- ordered ZnS0.2Se0.6Te0.2 (Imm2, orthorhombic): mBJ effective mass of electrons 0.21 m₀
- ordered Sn0.25Ge0.5Si0.25O2 (Pmmm, orthorhombic): MACE-MPA-0+D3(BJ) (machine-learned potential) (remark: without LO-TO splitting) highest Γ-point phonon frequency 852 cm⁻¹
- ordered AlP0.6As0.4 (Imm2, orthorhombic): DFT-PBE (remark: doubtful: it includes the strain energy of another functional's geometry) E_form -0.57 eV/atom
- ZrTiCl8 (P2): GLLB-SC (remark: doubtful) hole effective mass (harmonic mean over directions) 1.925 m₀
- YGa2N3 (Cm, monoclinic), at p = 7.5 GPa: DFT-PBE atomic volume 13.3 Å^3/atom
- CaFCl (P4/nmm, tetragonal): DFT (LDA) elastic stiffness c33 89.27 GPa, elastic stiffness c44 41.13 GPa, Poisson's ratio from the Hill-averaged bulk and shear moduli 0.284, longitudinal wave speed c_L in a polycrystal 6.001 km s⁻¹, S-wave velocity of the polycrystalline material 3.298 km s⁻¹, Debye temperature from elastic constants 435.6 K
- CuAu-ordered Ga0.5Al0.5N: SevenNet-l3i5 (machine-learned potential) atomic volume 11.2 Å^3/atom
- tin dioxide (SnO2) (P6222, hexagonal): DFT (LDA) theoretical energy band gap 1.77 eV; vs experimental value: SnO2 (phase not stated): band gap 3.6 eV (macroscopic bulk)
- monoclinic gallium(III) oxide, +2% strain along the [010] axis, no transverse cell relaxation: DFT-PBE average nearest-neighbour interatomic distance 1.898 angstrom, shortest O–neighbor distance in the first coordination shell 1.864 angstrom, maximum first-shell O–neighbour separation r_max 2.142 angstrom
- thallium arsenic selenide (Tl3AsSe3) (R3m, rhombohedral), under +1.5% shear between [1-100] and [11-20]: DFT-PBEsol average nearest-neighbour interatomic distance 2.708 angstrom, shortest As–neighbor distance in the first coordination shell 2.415 angstrom, maximum first-shell As–neighbour separation r_max 2.417 angstrom
- BiSbTe3 (R3m, rhombohedral): vdW-DF-C09 (remark: without LO-TO splitting) highest Γ-point phonon frequency 155 cm⁻¹; vs experimental value: BiSbTe3 (alloy, R-3m): highest zone-centre phonon 155.5 cm⁻¹ (Raman)
- AlBP2, 2D form: revPBE+D3(BJ) electron affinity (EA) 3.42 eV
- AuCuSn2 (Imm2): DFT (LDA) atomic volume 19.8 Å^3/atom
- ordered CdS0.5Se0.5 (I212121, orthorhombic), biaxial ε_∥ = -2%, (001) plane: Stillinger-Weber (force field) atomic volume 25.6 Å^3/atom
- WP (P-6m2): revPBE electronic density of states near the Fermi level (within about 0.2 eV) 0.378 states/eV per atom, Fermi velocity averaged over the Fermi surface 6.871 10⁵ m/s
- CoCu3 (R-3m, rhombohedral): vdW-DF2 theoretical energy band gap 0.00 eV
- ordered GeS0.75Se0.25 (C2/m, monoclinic): SevenNet-l3i5 (machine-learned potential) (remark: without LO-TO splitting) highest Γ-point phonon frequency 237 cm⁻¹
- PbCaTi2O6 (Cmcm, orthorhombic): revPBE hole effective mass (harmonic mean over directions) 0.556 m₀
- ordered AlP0.5Sb0.5 (P4/mmm, tetragonal): DFT-PBEsol electronic density of states near the Fermi level (within about 0.2 eV) 0.476 states/eV per atom
- α-hafnium: DFT-PBEsol electronic density of states near the Fermi level (within about 0.2 eV) 0.786 states/eV per atom, Fermi velocity averaged over the Fermi surface 3.990 10⁵ m/s, Voigt–Reuss–Hill shear modulus 56.33 GPa, Hill Young's modulus E_H 146.5 GPa, elastic stiffness c11 199.7 GPa, elastic stiffness c12 86.83 GPa; vs experimental value: shear modulus 54.7 GPa (298 K, ultrasonic interferometry), Young's modulus 138 GPa (hexagonal, 298 K), C11 188.1 GPa (hexagonal, single crystal, 298 K), C12 77.2 GPa (α, hcp, single crystal, 298 K, adiabatic)
- Cd3PbSe4 (Pm-3m): PET-OMat-S (machine-learned potential) bulk elastic modulus 53 GPa
- Ge3HfO8 (Immm, orthorhombic), ε_[010] = +0.75%, uniaxial: HSE06@PBE theoretical energy band gap 3.33 eV
- ordered Hg0.5Zn0.5S0.5Te0.5 (R3m, rhombohedral), at p = 2 GPa: PET-MAD-S 1.6 (machine-learned potential) atomic volume 26.2 Å^3/atom
- PbGa (I-4m2, tetragonal): DFT-PBE lattice parameter along the a axis 5.747 angstrom, c-axis length 3.233 angstrom, theoretical density 8.613 g/cc, average nearest-neighbour interatomic distance 2.985 angstrom
- MgBe2As2 (P-3m1, trigonal), at the lattice parameters of MgBe2P2: DFT (LDA) elastic stiffness c44 41.42 GPa, Poisson's ratio from the Hill-averaged bulk and shear moduli 0.292, longitudinal wave speed c_L in a polycrystal 6.731 km s⁻¹, S-wave velocity of the polycrystalline material 3.648 km s⁻¹, Debye temperature from elastic constants 505.7 K
- aluminum oxide (Al2O3) (R-3, rhombohedral), ε_[0001] = +1%, uniaxial: MACE-MPA-0+D3(BJ) (machine-learned potential) atomic volume 9.1 Å^3/atom; vs experimental value: unstrained Al2O3 (R-3c): volume 8.53 Å³/atom (diffraction)
- Bi3SbTe6 (R3m, rhombohedral): r²SCAN+D4 theoretical E_g (direct) 0.354 eV
- Y2Ag3CrF12 (P3, trigonal): PBE+U theoretical band gap on the k-point mesh, which may exceed the true gap (0 if below 0.1 eV) 1.45 eV
- FeCo6 (R-3m, rhombohedral), biaxial ε_∥ = -0.75%, (0001) plane: PET-OMat-S (machine-learned potential) total energy per atom referenced to zero strain 1.543 meV per atom, mean in-plane stress (negative in compression) -3.029 GPa
- Ta2VO6 (P-421m, tetragonal): PET-OMat-S (machine-learned potential) Voigt–Reuss–Hill shear modulus 86.66 GPa, Hill Young's modulus E_H 223.3 GPa, relative energy vs. P42/mnm ordering 16.96 meV per atom, Poisson's ratio from the Hill-averaged bulk and shear moduli 0.288, longitudinal wave speed c_L in a polycrystal 6.127 km s⁻¹, S-wave velocity of the polycrystalline material 3.342 km s⁻¹
- ordered ScGa0.5Al0.5O3 (P-6m2, hexagonal), at p = 12 GPa: DFT (LDA) lattice parameter along the a axis 3.176 angstrom, c-axis length 11.28 angstrom, theoretical density 4.762 g/cc, average nearest-neighbour interatomic distance 1.888 angstrom, shortest O–neighbor distance in the first coordination shell 1.808 angstrom, maximum first-shell O–neighbour separation r_max 2.073 angstrom
- HfZr2TiO8 (Cm), +1.5% uniaxial strain along [100]: PET-OMat-S+D3(BJ) (machine-learned potential) atomic volume 13.6 Å^3/atom